Simulation summary

## W$_2$Mo$_5$Co intermetallic (space group Pmmm, orthorhombic)
PET-OMat-S (machine-learned potential) results
shear modulus (Hill average): 90.13 GPa
Young's modulus (Hill average): 240.3 GPa
Poisson's ratio (Hill average): 0.333
longitudinal speed of sound in a polycrystal: 5.415 km/s
transverse speed of sound in a polycrystal: 2.708 km/s
elastic Debye temperature: 364.3 K

## Mg$_7$Se$_5$Te$_2$ (space group R3m, rhombohedral)
PET-OMAD-S (machine-learned potential) results
shear modulus (Hill average): 11.84 GPa
Young's modulus (Hill average): 32.46 GPa
elastic constant C11: 60.92 GPa
elastic constant C12: 35.05 GPa
elastic constant C13: 29.60 GPa
elastic constant C33: 67.30 GPa

## MgZn3Se2Te2 (space group Cmm2)
GGA-PBEsol results
shear modulus (Hill average): 21.43 GPa
Young's modulus (Hill average): 56.51 GPa
Poisson's ratio (Hill average): 0.318
longitudinal speed of sound in a polycrystal: 4.002 km/s
transverse speed of sound in a polycrystal: 2.065 km/s

## Ta3Rh3Cu4 (space group P3m1)
MACE-MPA-0 (machine-learned potential) results
shear modulus (Hill average): 49.25 GPa
Young's modulus (Hill average): 134.1 GPa
elastic constant C11: 247.5 GPa
elastic constant C12: 163.7 GPa
elastic constant C13: 90.45 GPa
elastic constant C33: 266.4 GPa

## CuInSeS (space group C2, monoclinic), P1-ordered, unlike-pair fraction 50%
PET-OMat-S (machine-learned potential) results
shear modulus (Hill average): 19.92 GPa
Young's modulus (Hill average): 53.25 GPa
highest zone-centre vibration of the computed cell: 313.8 cm⁻¹
energy relative to the Cc order: 55.13 meV/atom
Poisson's ratio (Hill average): 0.337
longitudinal speed of sound in a polycrystal: 3.986 km/s

## chalcopyrite BeCN$_2$
GGA-PBEsol results
shear modulus (Hill average): 295.1 GPa
Young's modulus (Hill average): 681.8 GPa
elastic constant C11: 642.5 GPa
elastic constant C12: 114.3 GPa
elastic constant C13: 219.9 GPa

## SrGeCl6 (space group Fm-3m)
SevenNet-0 (machine-learned potential) results
shear modulus (Hill average): 9.64 GPa
Young's modulus (Hill average): 24.86 GPa
elastic constant C11: 59.48 GPa
elastic constant C12: -0.22 GPa
elastic constant C44: 3.42 GPa
Poisson's ratio (Hill average): 0.289

## zinc silicon nitride (space group R3m, rhombohedral)
PET-MAD-S 1.6 (machine-learned potential) results
shear modulus (Hill average): 99.13 GPa
Young's modulus (Hill average): 252.6 GPa
elastic constant C11: 349.4 GPa
elastic constant C12: 114.2 GPa
elastic constant C13: 95.08 GPa
elastic constant C33: 368.9 GPa

## sodium tin chloride Na$_2$SnCl$_4$ (space group Cmmm, orthorhombic), at the lattice parameters of Na$_2$SnBr$_4$
PET-OMat-S (machine-learned potential) results
shear modulus (Hill average): 4.11 GPa
Young's modulus (Hill average): 10.34 GPa
Poisson's ratio (Hill average): 0.259
longitudinal speed of sound in a polycrystal: 2.383 km/s
transverse speed of sound in a polycrystal: 1.360 km/s
elastic Debye temperature: 140.6 K

## FeCo$_6$Pt$_7$ intermetallic (space group C2/m, monoclinic)
PET-OMat-S (machine-learned potential) results
shear modulus (Hill average): 97.33 GPa
Young's modulus (Hill average): 236.0 GPa
Poisson's ratio (Hill average): 0.212
longitudinal speed of sound in a polycrystal: 4.140 km/s
transverse speed of sound in a polycrystal: 2.502 km/s
elastic Debye temperature: 345.5 K

## EuCu$_4$Sn$_2$ intermetallic (space group I4/mcm, tetragonal)
PET-OMat-S (machine-learned potential) results
shear modulus (Hill average): 26.15 GPa
Young's modulus (Hill average): 70.68 GPa
elastic constant C11: 125.1 GPa
elastic constant C12: 56.43 GPa
elastic constant C13: 43.25 GPa
elastic constant C33: 182.7 GPa

## titanium gallium fluoride TiGaF$_6$ (space group R$\bar{3}$, rhombohedral)
SevenNet-0 (machine-learned potential) results
shear modulus (Hill average): 26.72 GPa
Young's modulus (Hill average): 53.52 GPa
elastic constant C11: 50.05 GPa
elastic constant C12: -21.94 GPa
elastic constant C13: 16.13 GPa
elastic constant C33: 75.60 GPa

## Sr$_4$Ga$_6$O$_{12}$S (space group I$\bar{4}$3m, cubic)
GGA-PBEsol results
shear modulus (Hill average): 17.97 GPa
Young's modulus (Hill average): 50.22 GPa
elastic constant C11: 100.3 GPa
elastic constant C12: 71.85 GPa
elastic constant C44: 21.03 GPa

## SrCaNI (space group R3m, rhombohedral)
r²SCAN results
shear modulus (Hill average): 31.02 GPa
Young's modulus (Hill average): 77.18 GPa
energy relative to the R-3m structure: -0.27 meV/atom
Poisson's ratio (Hill average): 0.244
longitudinal speed of sound in a polycrystal: 4.527 km/s

## Sc$_5$Ni$_4$Ga intermetallic (space group P4/mmm, tetragonal)
PET-OMat-S (machine-learned potential) results
shear modulus (Hill average): 42.77 GPa
Young's modulus (Hill average): 112.1 GPa
elastic constant C11: 148.4 GPa
elastic constant C12: 70.56 GPa
elastic constant C13: 78.92 GPa
elastic constant C33: 134.8 GPa

## cubic Cs2CeI6 (space group Fm-3m)
GGA-PBEsol results
shear modulus (Hill average): 4.95 GPa
Young's modulus (Hill average): 12.90 GPa
elastic constant C11: 15.64 GPa
elastic constant C12: 8.51 GPa
elastic constant C44: 6.16 GPa

## indium palladium mercury chloride In$_2$PdHg$_2$Cl$_8$ (space group C2/m, monoclinic)
rVV10 results
shear modulus (Hill average): 8.33 GPa
Young's modulus (Hill average): 22.03 GPa
Poisson's ratio (Hill average): 0.323

## silver copper thallium telluride Ag$_3$CuTl$_4$Te$_8$ (space group P$\bar{4}$, tetragonal)
PET-OMat-S+D3(BJ) (machine-learned potential) results
shear modulus (Hill average): 11.05 GPa
Young's modulus (Hill average): 30.31 GPa
elastic constant C11: 46.41 GPa
elastic constant C12: 34.79 GPa
elastic constant C13: 35.62 GPa
elastic constant C33: 49.43 GPa

## CoAs$_2$O$_6$ (space group P$\bar{3}$1m, trigonal)
GGA-PBEsol results
shear modulus (Hill average): 77.83 GPa
Young's modulus (Hill average): 202.6 GPa
elastic constant C11: 360.3 GPa
elastic constant C12: 172.8 GPa
elastic constant C13: 83.89 GPa
elastic constant C33: 215.9 GPa

## silver manganese sulfide AgMnS$_2$ (space group P6$_3$/mmc, hexagonal)
MACE-MPA-0 (machine-learned potential) results
shear modulus (Hill average): 21.70 GPa
Young's modulus (Hill average): 55.53 GPa
elastic constant C11: 58.78 GPa
elastic constant C12: 10.40 GPa
elastic constant C13: 35.25 GPa
elastic constant C33: 163.9 GPa

## SrCu$_3$Ge$_4$O$_{12}$ (space group Im$\bar{3}$, cubic), at the lattice parameters of SrCu$_3$Sn$_4$O$_{12}$
r²SCAN results
remark: doubtful: two programs disagree under PBEsol
shear modulus (Hill average): 56.23 GPa
Young's modulus (Hill average): 138.0 GPa
elastic constant C11: 189.5 GPa
elastic constant C12: 31.80 GPa
elastic constant C44: 44.73 GPa
Poisson's ratio (Hill average): 0.227

## Ti$_8$PdAuZn$_2$ intermetallic (space group I4/mmm, tetragonal)
PET-OMAD-S (machine-learned potential) results
shear modulus (Hill average): 39.16 GPa
Young's modulus (Hill average): 106.0 GPa
elastic constant C11: 159.1 GPa
elastic constant C12: 83.83 GPa
elastic constant C13: 117.5 GPa
elastic constant C33: 135.8 GPa

## cubic gallium(III) nitride
r²SCAN results
shear modulus (Hill average): 111.6 GPa
Young's modulus (Hill average): 281.5 GPa
elastic constant C11: 280.0 GPa
elastic constant C12: 153.9 GPa
elastic constant C44: 163.7 GPa
observed: C11 285 GPa (4.7 K, picosecond acoustics); GaN (F-43m): Young's modulus 293 GPa (film, Berkovich nanoindentation), C12 149 GPa (film, 515 nm, 295 K, surface Brillouin scattering), C44 157.7 GPa (film, 515 nm, 295 K, surface Brillouin scattering); GaN (P63mc): shear modulus 120 GPa (isotropic average)

## K$_2$CdSn intermetallic (space group Cmcm, orthorhombic)
SevenNet-0 (machine-learned potential) results
shear modulus (Hill average): 6.49 GPa
Young's modulus (Hill average): 16.64 GPa
Poisson's ratio (Hill average): 0.282
longitudinal speed of sound in a polycrystal: 2.536 km/s
transverse speed of sound in a polycrystal: 1.397 km/s
elastic Debye temperature: 137.2 K